First-principles data

Q: What does r²SCAN give for YMnGe (P-62m, No. 189)?
A: The formation energy is -0.69 eV atom⁻¹.

Q: What does HSE06 give for SLAO (I4mm, No. 107)?
A: The theoretical min. direct gap is 4.77 eV.

Task: estimate the r²SCAN result for GeNb4S4(110) (I4/mcm, No. 140).
Answer: ionization energy 5.57 eV

Q: What does r²SCAN give for Ba2Bi2O5 (Pnma, No. 62)?
A: The compression modulus is 40 GPa.

Task: estimate the G0W0@r2SCAN result for magnesium telluride (F-43m, No. 216) (start: r²SCAN).
Answer: smallest direct quasiparticle gap from G0W0 on top of r2SCAN 4.13 eV and minimum direct gap minus fundamental gap from G0W0 on top of r2SCAN 0.00 eV
In the lab, it shows a band gap of 3.5 eV (quoted in the Experimental column of Table 1).

Q: What does r2SCAN+rVV10 give for GeTe3(11-20) (P-3m1, No. 164)?
A: The workfunction is 4.67 eV.

Q: What does r²SCAN give for CsLaCo2Ni2As4 (P-4m2)?
A: The average surface energy of the equilibrium crystal shape is 0.56 J/m^2, the area fraction of the dominant facet family in the Wulff shape is 43 %, the degree of flatness of the equilibrium particle shape is 2.2, the particle elongation (Gibbs–Wulff construction) is 1, the sphericity of the Wulff shape is 0.83 and the formation energy ΔEf for a 5 nm crystallite is -0.509 eV atom⁻¹.

Q: What does r²SCAN give for the H interstitial (H_i) in Yb6Cu22Zn (R3m, No. 160)?
A: The binding energy of a single interstitial H atom is 1.11 eV, the volume change on inserting one H atom is -3.2 Å3 and the change in total magnetic moment of the cell on adding one H atom is 0.00 μ_B.